DFT-PBE gives the Fe4Ni(010) surface (No. 69) (8.0 Å thick layer) a specific surface energy of 2.25 J m⁻².

DFT (LDA) predicts that W3Ag (No. 221) has a DOS within ~0.4 eV of EF of 0.577 states/eV per atom.

HSE06@PBE predicts that a (0001)-oriented film of rhodium sesquisulfide (thickness ~8 Å, Ir replacing the outermost Rh atoms) has a theoretical E_gap of 0.54 eV.

rSCAN predicts that a neutral C-on-Si antisite (next to 1 C) in Si2CGe (R3m) (28-atom cell) has a DOS within ~0.4 eV of EF of 0.037 states/eV per atom.

SevenNet-l3i5 (machine-learned potential) gives the (110) surface of HgTe (F-43m) (7.0 Å film) a specific surface energy of 0.10 J m⁻².

DFT-r2SCAN gives neutral Ta(i) in Ba2LaTaO6 (No. 148) (30 atoms per supercell) a theoretical largest Eg near the Fermi energy of 2.172 eV and a theoretical HOMO-LUMO energy gap ΔEHL of 0.649 eV.

DFT-PBE gives Sb(W) in WMoTe4 (No. 11) (1-in-4 replacement) a DOS within ~0.4 eV of EF of 0.424 states/eV per atom.

DFT-r2SCAN gives neutral V(Ti) in a sheet of SnMgTiTe4 (28 atoms per supercell) (remark: doubtful) an E_vac − EF of 5.27 eV.

DFT-PBEsol predicts that the (010) surface of CdZn3O4 (Cm) (8.3 Å film) has an IP of 5.93 eV.

MACE-MPA-0 (machine-learned potential) gives neutral Sb(Ge) (site 1 of 2) in GST-225 (No. 8) (36-atom host supercell, chemical potentials taken from the elemental phases) an E_f of -0.03 eV.

RPBE gives the (110) surface of rutile TiO2 (P42/mnm) (12.9 Å film) an IP of 7.23 eV. In experiments on it, the ionisation energy is 7.67 eV (single crystal, (110) face, UPS work function plus XPS valence-band edge).

PET-MAD-S 1.6 (machine-learned potential) predicts that Si3C2Ge (I-4m2) has a heat of formation of 0.11 eV atom⁻¹.

PBE+D3(BJ) gives neutral S(Se) (next to 3 Sn) in ZrSn2S4Se2 (No. 156) (36-atom host supercell, chemical potentials taken from the elemental phases) an E_f of -0.35 eV.

DFT-PBEsol gives the (11-20) surface of TaNbN2 (P-6m2) (4.4 Å film) a DOS within ~0.2 eV of EF of 0.826 states/eV per atom.

DFT-PBE predicts that In(Zn) (site 2 of 2) in Mg2CdZnTe4 (No. 1) (1-in-4 replacement) has a length of lattice vector a of 8.801 angstrom, a cell length b of 8.813 angstrom, a unit-cell parameter c of 9.183 angstrom, an avg. dopant–NN distance (4 neighbors) of 2.993 angstrom and a relative change in mean atomic volume of 2.224 %.

PET-OMat-S (machine-learned potential) gives the antifluorite dipotassium selenide(111) surface (No. 225) (4.3 Å thick layer) a specific surface energy of 0.17 J m⁻².

r²SCAN+rVV10 gives S(Cl) (site 4 of 4) in HfZrCl8 (No. 1) (1-in-24 replacement) a cell spin magnetic moment of 1 μ_B and a highest spin moment of any atom of 0.508 μ_B.

DFT-PBEsol predicts that the (110) surface of fluorite-type PtAl2 (Fm-3m) (10.4 Å film) has a DOS within ~0.2 eV of EF of 0.450 states/eV per atom.

DFT-PBE gives Sn5GeN8 (No. 6) an average electron effective mass of 0.12 m0.

WC gives the HfPtBi(110) surface (No. 107) (4.8 Å thick layer) an E_vac − EF of 4.05 eV.

DFT-PBEsol gives Ca4SiBr4 (P-43m) an average electron effective mass of 0.19 m0.

DFT-PBE gives neutral V(Al) in In2AlP3 (No. 156) (24 atoms per supercell) (remark: doubtful: the moment doesn't fit the electron count, so bands are partly filled on this k-mesh) a cell spin magnetic moment of 1.194 μ_B and a highest spin moment of any atom of 0.197 μ_B.

PET-OMat-S (machine-learned potential) predicts that PtNi2CuAl6 (No. 156) has a lowest optical phonon frequency at Γ (imaginary shown as negative) of 82.77 cm^-1.

PBE+D3(BJ) gives Pb(In) in InGa3Te4 (No. 156) (1-in-4 replacement) a substitution energy E_sub of 0.92 eV.

DFT-PBE gives ZnHfO3 (No. 161) a length of lattice vector a of 5.329 angstrom and a unit-cell parameter c of 14.46 angstrom.

DFT-PBEsol predicts that Bi(Te) in Cd2SeTe (No. 156) (1-in-9 replacement) (remark: doubtful: it includes the strain energy of another functional's geometry) has a substitution energy E_sub of 1.82 eV.

optB88-vdW gives a two-dimensional (2D) nanosheet of 2H-tungsten telluride (thickness 1 layer) a CBM depth below vacuum of 3.88 eV.

DFT-PBE gives a two-dimensional (2D) nanosheet of TaMoS4 a theoretical E_gap of 0.00 eV.

PET-OMat-S (machine-learned potential) gives the Ni2GaSb(100) surface (No. 31) (5.5 Å thick layer) a specific surface energy of 1.11 J m⁻².

PET-MAD-S 1.6 (machine-learned potential) gives HfTaSe4 (No. 12) (remark: doubtful: it includes the strain energy of another functional's geometry) a heat of formation of -1.18 eV atom⁻¹.

rev-vdW-DF2 predicts that the (110) surface of B2 HfCo (Pm-3m) (13.2 Å film) (remark: not the ground state) has an E_vac − EF of 4.20 eV.

PBE+D3(BJ) predicts that Pb substituting for Al in AlBNP (P-6m2) (1 in 9) has a length of lattice vector a of 3.183 angstrom, a unit-cell parameter c of 6.482 angstrom, an avg. dopant–NN distance (3 neighbors) of 2.104 angstrom and a relative change in mean atomic volume of 0.958 %.